Calculated properties

crystal & symmetry & system & method & remark & result & experiment \\
\hline
AgMgAlTe$_3$ & Cm & - & r²SCAN & - & E$_f$ -0.62 eV per atom & - \\
CuNbO$_3$ & C2/m & -1.5% biaxial strain in the (100) plane & GGA-PBEsol & - & energy relative to the unstrained structure 1.576 meV per atom; ⟨σ$_∥$⟩ (tension positive) -1.192 GPa & - \\
15R-ZnS & R3m & -1.5% uniaxial strain along [1-100] & DFT-LDA & - & V/N 18.9 Å³ per atom & unstrained ZnS (15-layer polytype, R3m): volume 19.85 Å³/atom (diffraction) \\
gallium nitride & - & +2.4% uniaxial strain along [11-20], other dimensions held & GW (G0W0 from PBEsol) & doubtful: the result may have an error that comes from the set-up or the analysis & theoretical VBM–CBM gap 2.80 eV & unstrained GaN (P63mc): band gap 3.4 eV (bulk) \\